Simulation summary

Experiment gives K (Im-3m) a volume of 75.62 Å³/atom (diffraction). According to BEEF-vdW, body-centered cubic K has an average volume per atom of 75 Å³/atom.
According to revPBE, monoclinic LaVO₄ (remark: the highest of several in any direction) has a longitudinal optical phonon frequency at the Γ point of 892 1/cm.
As measured, Tm (P63/mmc) has an ordered moment of 7 μB (hexagonal, for Tm, neutron diffraction). At the PBE+D3 level, hcp Tm (space group P6₃/mmc, no. 194) (remark: 4f moments left out) shows a spin moment per Tm atom of 0.00 Bohr magnetons.
In experiments on Cd3P2 (P42/nmc), the band gap is 0.5 eV. At the HSE06 with spin-orbit coupling level, tetragonal Cd₃P₂ (on the r2SCAN structure) shows a calculated minimum direct energy gap of 0.66 eV.
In the lab, Pd2MnSn (Fm-3m) shows a saturation moment per atom of 1.05 μB (ground state). At the vdW-DF3-opt2 level, Heusler Pd₂MnSn shows a magnetization M of 1.0 Bohr magnetons per atom.
Experiment gives Cu2CoSnS4 (I-42m) a = 5.399 Å (tetragonal). At the revPBE level, stannite Cu₂CoSnS₄ shows a cell parameter a of 5.460 Å and a unit-cell parameter c of 10.855 Å.
According to B3LYP, half-Heusler GdPdBi has a spin moment per Gd atom of 7.06 Bohr magnetons.
Experimentally, Ba2NiWO6 (Fm-3m) has a volume of 13.12 Å³/atom (diffraction). At the B3LYP level, Ba2NiWO6 (space group Fm-3m) shows an average volume per atom of 14 Å³/atom.
Experimentally, PdTe2 (P-3m1) has a = 4.036, c = 5.13 Å (CdI2 type, polycrystal). At the LAK level, PdTe2 (space group P-3m1) shows a cell parameter a of 4.168 Å and a unit-cell parameter c of 5.493 Å.
At the rev-vdW-DF2 level, monticellite (CaMgSiO₄) (space group Pnma, no. 62) shows an elastic stiffness coefficient c33 of 221 GPa, an elastic stiffness coefficient c44 of 60.7 GPa and an elastic stiffness coefficient c66 of 49.6 GPa.
According to AM05, TiFe (space group Pm-3m) has a spin moment per Ti atom of 0.00 Bohr magnetons and a spin moment per Fe atom of 0.00 Bohr magnetons.
Experiment gives Cd12Ge17B8O58 (phase not stated) a band gap of 4.27 eV (powder). According to HISS, Cd₁₂Ge₁₇B₈O₅₈ (space group P4̄, no. 81) (on the r2SCAN structure) has a calculated Eg of 4.8 eV.
Experimentally, InAs (F-43m) has an electronic permittivity of 11.8 (cubic). At the HSE06 level, zinc blende InAs (space group F4̄3m, no. 216) shows a high-frequency relative permittivity of 12.3.
In the lab, LiOH (P4/nmm) shows a cohesive energy of 266.48 kcal/mol (single crystal, atomization enthalpy at 298.15 K). According to diffusion Monte Carlo, LiOH (space group P4/nmm) (on the r2SCAN+rVV10 structure) has an E_coh of 3.95 eV/atom.
According to HSEsol, ThCr2Si2-type BaPd₂As₂ has an average volume per atom of 20 Å³/atom.
Experiment gives CoP2 (P21/c) a band gap of 0.34 eV (powder, temperature dependence of resistivity). At the DD-RSH-CAM level, CoP₂ (cobalt phosphide) (space group P2₁/c, no. 14) (on the r2SCAN structure) shows a calculated minimum direct energy gap of 0.18 eV.